Mg2CdZnSe4 in P-4m2, +2% equibiaxial strain in (110) | r2SCAN | unit-cell edge length a: 4.167 Å | cell parameter along the c axis: 12.12 Å | D_calc: 4.284 g/cm^3 | mean NN distance: 2.556 Å | min. Cd–1NN distance: 2.654 Å | longest Cd–neighbour distance in the first coordination sphere: 2.654 Å
MgCN2 in R-3m | r2SCAN | unit-cell edge length a: 3.255 Å | cell parameter along the c axis: 14.13 Å | D_calc: 2.472 g/cm^3 | mean NN distance: 1.467 Å | min. Mg–1NN distance: 2.192 Å | longest Mg–neighbour distance in the first coordination sphere: 2.192 Å; vs experiment: a = 3.273, c = 14.128 Å (powder X-ray diffraction)
FrRbK2OBr2 in I4mm | r2SCAN | unit-cell edge length a: 5.268 Å | cell parameter along the c axis: 17.82 Å | D_calc: 3.776 g/cm^3 | mean NN distance: 2.921 Å | K–neighbour distance averaged over the 2 closest atoms: 2.634 Å
Sr3Sc2O5S in P4/mmm, +2.25% equibiaxial strain in (001) | r2SCAN | unit-cell edge length a: 4.160 Å | cell parameter along the c axis: 10.59 Å | D_calc: 4.210 g/cm^3 | mean NN distance: 2.328 Å | min. S–1NN distance: 3.332 Å | longest S–neighbour distance in the first coordination sphere: 4.160 Å